Computed values

| crystal | space group | case | theory | remark | result | expt. |
|---|---|---|---|---|---|---|
| CdZnS$_{2}$ | P3m1 | +4.5% biaxial strain parallel to (0001) | PBE | doubtful | mean electronic relative permittivity 6.196; long-wavelength refractive index (mean over directions) 2.489 | - |
| InGa$_{3}$P$_{4}$ | R3m | +1.2% axial strain in the [1$\bar{1}$00] direction | LDA | - | hole mass (harmonic mean over directions) 0.203 m_e; energy relative to the unstrained cell 1.202 meV/atom; uniaxial stress, positive in tension 1.516 GPa | - |
| ScTaV$_{4}$ | F$\bar{4}$3m | - | PET-OMat-S (machine-learned potential) | without LO-TO splitting | highest zone-center phonon frequency 275 cm-1 | - |
| Hf$_{3}$ZrO$_{8}$ | P$\bar{4}$2m | - | PET-MAD-S 1.6 (machine-learned potential) | - | volume 11 Å³/atom | - |
| eta2-AlCu | - | initially C2/m | LDA | - | volume 13 Å³/atom | volume = 14.03 Å³/atom (diffraction) |
| Re$_{4}$Se$_{3}$Te$_{5}$ | Pm | - | r2SCAN+D3(BJ) | - | mean distance from the Re site to its 8 nearest neighbours 2.709 Å | - |
| PtTe | P6$_{3}$mc | - | r2SCAN | doubtful: it includes the strain energy of another functional's geometry | formation energy -0.1 eV/atom | - |
| InSbSe$_{3}$ | - | sheet | RPBE | doubtful | electron affinity 4.6 eV | - |
| GdRuNiSi$_{2}$ | I$\bar{4}$m2 | +0.75% axial strain in the [001] direction | r2SCAN | - | net magnetic moment 1.5 μB/atom | - |
| Al$_{6}$P$_{5}$N | P31m | +1.2% biaxial strain parallel to (0001) | PBEsol | - | static dielectric constant 12 | - |
| rock-salt SnSe | Fm-3m | - | PBEsol | - | volume 27 Å³/atom | volume = 27.27 Å³/atom (diffraction) |
| La$_{2}$CoO$_{4}$ | I4/mmm | - | PBEsol | - | density of states within about 0.2 eV of the Fermi level 0.378 states/eV per atom; spin polarisation near the Fermi level -66.89 %; shear modulus (Hill average) 67.49 GPa; Young's modulus (Hill average) 178.5 GPa; elastic constant C11 270.7 GPa; elastic constant C12 113.0 GPa | - |
| H$_{2}$HfWO$_{6}$ | R$\bar{3}$ | - | PBE | - | computed smallest direct gap 2.598 eV | - |
| Mg$_{2}$CdPAs | P3m1 | +1.2% biaxial strain parallel to (0001) | PBE | - | lattice constant a 4.296 Å; lattice constant c 6.747 Å; density 4.110 g/cm³; mean distance to the nearest neighbour 2.701 Å; shortest distance from Cd to its first shell of neighbours 2.685 Å; longest distance from Cd to its first shell of neighbours 2.699 Å | - |
| GeSi3O8 | Immm | +1.5% biaxial strain in the (010) plane | PBEsol | - | mean electron effective mass 0.39 m_e | - |
| TaWSSe$_{3}$ | P3m1 | -4.5% axial strain in the [11$\bar{2}$0] direction | PBE+D3(BJ) | - | lattice constant a 3.309 Å; lattice constant c 12.63 Å; density 9.051 g/cm³; mean distance to the nearest neighbour 2.504 Å; shortest distance from Ta to its first shell of neighbours 2.558 Å; longest distance from Ta to its first shell of neighbours 2.588 Å | - |